Computed values

We ran r²SCAN on ScRhSi (Pnma) and found that its average volume per atom is 16 A^3/atom. We ran r2SCAN+rVV10 on cubic OsLa₂Li (Fm3̄m) and found that its average volume per atom is 24 A^3/atom. We ran r²SCAN on 1T-RhTe2 (P-3m1) and found that its average volume per atom is 25 A^3/atom. In experiments on RhTe2 (Pa-3), the volume is 22.27 Å³/atom (diffraction). We ran r2SCAN+rVV10 on trigonal HfTlSeS (P3m1) and found that its average volume per atom is 26 A^3/atom. We ran r2SCAN+rVV10 on monoclinic HfLa₂Te₅ (C2/m) and found that its average volume per atom is 32 A^3/atom. We ran optB86b-vdW on rhombohedral La₂TeI₂ (R3̄m) and found that its average volume per atom is 38 A^3/atom. We ran r2SCAN+rVV10 on CsNbO3 (I4/mmm) and found that its average volume per atom is 20 A^3/atom. Experiment gives CsNbO3 (P21/c) a volume of 18.67 Å³/atom (diffraction). When TaS2 (P63/mmc) (no spin) is calculated with r²SCAN, the average volume per atom is 20 A^3/atom. In experiments on TaS2 (P63/mmc), the volume is 19.18 Å³/atom (diffraction). We ran GGA-PBE on tetragonal Pt₂KSi₂ (I4/mmm) and found that its average volume per atom is 20 A^3/atom. When rhombohedral ScCsTe₂ (R3̄m) is calculated with r2SCAN+rVV10, the average volume per atom is 35 A^3/atom. We ran r2SCAN+rVV10 on Ba2OsO4 (I4/mmm) and found that its average volume per atom is 15 A^3/atom. When hexagonal CuNa₂H₃ (P6̄2m) is calculated with GGA-PBE, the average volume per atom is 12 A^3/atom. When monoclinic CdCa₃SrF₁₀ (Cm) is calculated with r2SCAN+rVV10, the average volume per atom is 14 A^3/atom. When orthorhombic NiScY (Fmmm) is calculated with GGA-PBE, the average volume per atom is 22 A^3/atom. When tetragonal UPoO (P4/nmm) is calculated with r²SCAN, the average volume per atom is 25 A^3/atom. We ran r²SCAN on tetragonal Cu₂NiTi₃ (P4/mmm) and found that its average volume per atom is 14 A^3/atom.